Simulation summary

Formula & Space group & System & experimental value & Theory & Mean atomic volume [Å³ per atom] \\
\hline
Pt$_3$SSe$_3$Te$_2$ & Cm & - & - & rev-vdW-DF2 & 21.7 \\
MgO$_4$SnZn$_2$ & P2/m & - & - & MACE-MPA-0 (machine-learned potential) & 12.1 \\
Ga$_2$SeTe & Ima2 & +3% biaxial strain in the (001) plane & - & PBEsol & 25.1 \\
GaO$_6$Y$_3$ & Cmc2$_1$ & - & - & r2SCAN & 13.3 \\
Ca$_3$N$_3$Nb & Cmcm & - & - & PBEsol & 16.7 \\
AgLiWO4 & C2 & I-4 order & - & r2SCAN & 15.8 \\
Ag$_2$Al$_6$CoRu & P3m1 & - & - & HSE12 & 15.7 \\
CFI$_3$ & Pnma & at 6 GPa & - & r2SCAN+rVV10 & 24.5 \\
beta-Br$_3$CsPb & - & -2% uniaxial strain along [100] & unstrained Br3CsPb (Pnma): volume 39.83 Å³/atom (diffraction) & PBEsol & 39.0 \\
HfSTe & F-43m & - & - & r2SCAN & 28.3 \\
PtSe$_6$SnTi & P312 & at 2 GPa & - & rev-vdW-DF2 & 22.4 \\
Mg$_2$N$_3$Ta & C2/c & -0.75% uniaxial strain along [010] & - & MACE-MPA-0 (machine-learned potential) & 12.4 \\
Al$_2$S$_6$Ta$_3$ & R32 & - & - & PBEsol & 17.4 \\
stannite Ag$_2$S$_4$SnZn & - & at 6 GPa & - & HSE06 & 21.3 \\
Ni$_2$SeTeY$_7$ & Imm2 & +0.5% uniaxial strain along [001] & - & r2SCAN & 25.7 \\
naldrettite (Pd$_2$Sb) & - & - & - & MACE-MPA-0 (machine-learned potential) & 18.1 \\
WRu & Imma & - & - & PET-OMat-S (machine-learned potential) & 15.4 \\
Au$_2$Ba$_3$P$_4$Zn$_2$ & P$\bar{3}$m1 & at 6 GPa & - & PBEsol & 22.0 \\
F$_6$FeNi & R$\bar{3}$ & at 4 GPa & - & SevenNet-0 (machine-learned potential) & 11.4 \\
ZrNbC2 & P-3m1 & - & - & vdW-DF-cx & 11.9 \\
Sr3Ga3Ge2TaO14 & P321 & +2% biaxial strain in the (0001) plane & - & MACE-MPA-0 (machine-learned potential) & 14.5 \\
CuF$_4$Na$_2$ & P2$_1$/c & -1.2% biaxial strain in the (010) plane & unstrained CuF4Na2 (P21/c): volume 12.26 Å³/atom (diffraction) & PET-OMat-S (machine-learned potential) & 12.7 \\
Si$_6$TaV$_2$ & C222 & +1.5% biaxial strain in the (001) plane & - & PBEsol & 13.5 \\
K2Li2HfS4 & C2/m & - & - & HSE06 & 21.4 \\